At the HSE06 level, osarsite (OsAsS) [P21/c] shows a calculated lowest direct bandgap of 2.15 eV and a calculated band-gap energy (incl. SOC) of 1.73 eV. In the lab, it shows a band gap of 1.3 eV (powder, 300 K, optical).

At the HSE06 level, orthorhombic InVO4 shows a calculated lowest direct bandgap of 4.71 eV and a calculated band-gap energy (incl. SOC) of 4.71 eV.